First-principles data

crystal & space group & case & method & remark & result & experimental value \\
\hline
ordered Hg0.5Zn0.5S & P3m1, trigonal & - & PBE+D3(BJ) & - & wavenumber of the lowest-lying optical phonon at the Brillouin zone centre (negative if imaginary) 35.96 cm-1 & - \\
zinc-blende BP & F-43m & +1.5% biaxial strain in the (001) plane & B3LYP & - & theoretical smallest direct gap 4.652 eV & BP (F-43m): smallest direct gap 4.25 eV (film, photo- and electroreflectance) \\
In5 N6 Sc1 & Pmm2, orthorhombic & - & MACE-MPA-0 (machine-learned potential) & - & E_f -0.2 eV per atom & - \\
CsCl-type ruthenium aluminide & - & (001) biaxial strain, ε = -2% & MACE-MPA-0 (machine-learned potential) & - & V/N 13 Å³/atom & unstrained RuAl (Pm-3m): volume 13.39 Å³/atom (diffraction) \\
In3GaAs2Sb2 & Cm & +2.4% biaxial strain in the (010) plane & LDA & - & V/N 30 Å³/atom & - \\
bismuth sulfide & Pnma, orthorhombic & at the lattice parameters of Bi2Se3 & PBE & - & mean distance to the closest neighbouring atom 2.639 angstrom; mean distance between the S site and its first-shell neighbors 2.913 angstrom & - \\
ordered Zr0.5Hf0.5O2 & Pmmn, orthorhombic & at the lattice parameters of ZrTiO4 & LDA & - & conduction-band effective mass 0.84 mₑ & - \\
Co1 Ge1 Ni3 Si3 & Pm, monoclinic & - & PBE & - & E_f -0.5 eV per atom & - \\
In1 O4 Tl1 Zn1 & R3m, rhombohedral & - & PBE & - & mass density 7.504 g/cc; mean distance to the closest neighbouring atom 2.104 angstrom; cell parameter a 3.583 angstrom; c-axis length 26.79 angstrom; ⟨d⟩ from the In site to its 5 NNs 2.115 angstrom & - \\
GaSb & Pm-3m & - & LDA & - & V/N 22 Å³/atom & - \\
molybdenum ditelluride & - & two-dimensional structure, -0.5% equibiaxial in-plane strain & PBE & - & valence band maximum below the vacuum level 4.8 eV & - \\
ordered Ta0.25Nb0.75P & Pmm2, orthorhombic & - & PBE & - & cell parameter a 3.338 angstrom; unit cell dimension b 3.345 angstrom; c-axis length 11.43 angstrom; mass density 7.591 g/cc; mean distance to the closest neighbouring atom 2.539 angstrom & - \\
ordered Ge0.125Si0.875 & P-4m2, tetragonal & - & PBE & - & C33 146.6 GPa; C44 72.83 GPa; VRH Poisson's ratio 0.211; Vickers hardness predicted by an empirical model 9.238 GPa; longitudinal sound speed in the polycrystalline material 7.882 km s⁻¹; transverse sound velocity vt of the polycrystalline aggregate 4.771 km s⁻¹ & - \\
H1 I1 Li6 S2 & C2, monoclinic & +3% biaxial strain parallel to (001), zero out-of-plane strain & HSE06@PBE & - & theoretical bandgap 4.1 eV & - \\
Ge1 Si11 & P3m1, trigonal & - & GFN1-xTB (tight binding) & - & B0 83 GPa & - \\
C15 ZrZn2 & Fd-3m & - & SevenNet-l3i5 (machine-learned potential) & - & E_f -0.3 eV per atom & formation enthalpy -148 kJ/mol (298 K) \\
As2 P1 Tl1 Zn3 & P-6m2, hexagonal & (0001) biaxial strain, ε = +1% & r2SCAN & - & electronic DOS in a window of about ±0.2 eV centered on the Fermi energy 0.511 states/eV per atom; energy difference ΔE with respect to the unstrained lattice 1.493 meV per atom; average in-plane stress (σxx + σyy)/2 (tensile > 0) 0.869 GPa & - \\
beta-tin telluride & - & - & LDA & - & modulus of rigidity (Hill average) 32.84 GPa; Young's modulus (Voigt–Reuss–Hill average) 81.03 GPa; C11 146.3 GPa; C12 2.92 GPa; C44 18.28 GPa; VRH Poisson's ratio 0.234 & shear modulus 19.7 GPa (ultrasonic pulse echo), Young's modulus 51.2 GPa (ultrasonic pulse echo), C11 112.5 GPa (298 K), C12 2.1 GPa (298 K), C44 11.72 GPa (298 K), Poisson's ratio 0.3 (ultrasonic pulse echo) \\
Ti2Ni2GeSi3 & Pm & +2% uniaxial strain along [100] & PBE & - & V/N 14 Å³/atom & - \\
Cd1 Hf4 Pd1 & C2/m, monoclinic & -2% strain applied along the [010] axis & PBE & - & electronic DOS in a window of about ±0.2 eV centered on the Fermi energy 0.481 states/eV per atom; energy difference ΔE with respect to the unstrained lattice 3.016 meV per atom; axial stress under uniaxial loading (tensile positive) -2.576 GPa & - \\
cesium & Im-3m, cubic & - & PBEsol & - & mass density 2.032 g/cc; mean distance to the closest neighbouring atom 5.206 angstrom; cell parameter a 6.012 angstrom; ⟨d⟩ from the Cs site to its 8 NNs 5.206 angstrom & density 1.873 g/cm³ (bcc, 293 K), a = 6.05 Å (50 K) \\
molybdenum & - & - & r2SCAN+D3(BJ) & - & electronic DOS in a window of about ±0.2 eV centered on the Fermi energy 0.559 states/eV per atom; avg. Fermi velocity vF 8.506 10⁵ m/s; modulus of rigidity (Hill average) 133.3 GPa; Young's modulus (Voigt–Reuss–Hill average) 345.3 GPa; C11 511.8 GPa; C12 166.3 GPa & shear modulus 126 GPa (polycrystal, 293 K), Young's modulus 330 GPa (bcc), C11 440.8 GPa (bcc, single crystal, 298 K), C12 176 GPa (bcc) \\
Ce2 S6 Zr1 & P-3m1, trigonal & - & SevenNet-0 (machine-learned potential) & - & wavenumber of the lowest-lying optical phonon at the Brillouin zone centre (negative if imaginary) 57.33 cm-1 & - \\
Bi1 Sb1 Se3 & R3m, rhombohedral & - & r2SCAN0 & doubtful: the step to a band edge, which was taken from another method's bands, may not hold here & theoretical bandgap 0.8 eV & - \\
YCoGe2O7 & Cmme & - & PBE+U & - & max. atomic spin moment ms 1.960 μ_B & - \\
As1 Cl2 K1 Mo1 & P-6m2, hexagonal & - & PBE & - & mass density 3.383 g/cc; mean distance to the closest neighbouring atom 2.604 angstrom; cell parameter a 4.269 angstrom; c-axis length 8.735 angstrom; ⟨d⟩ from the Mo site to its 5 NNs 2.478 angstrom & - \\
Al2 Ni1 & P-3m1, trigonal & (0001) biaxial strain, ε = +1.5% & MEAM (force field) & - & V/N 14 Å³/atom & - \\
Pt2 S6 Sn1 & P-3m1, trigonal & (0001) biaxial strain, ε = +1% & PET-OMat-S+D3(BJ) (machine-learned potential) & - & V/N 19 Å³/atom & - \\
As1 C1 Cs1 Y2 & P4mm, tetragonal & (001) biaxial strain, ε = -0.5% & PET-MAD-S 1.6 (machine-learned potential) & - & V/N 35 Å³/atom & - \\
Al1 Mg14 Sb1 & P-6m2, hexagonal & - & PBE & - & V/N 22 Å³/atom & - \\
LaYAl2O6 & Imm2 & - & WC & - & theoretical bandgap 4.1 eV & - \\
ordered Ge0.2Si0.8C & P3m1, trigonal & at the lattice parameters of SnSi4C5 & PBEsol & - & mean distance to the closest neighbouring atom 1.939 angstrom; ⟨d⟩ from the Ge site to its 4 NNs 1.988 angstrom & - \\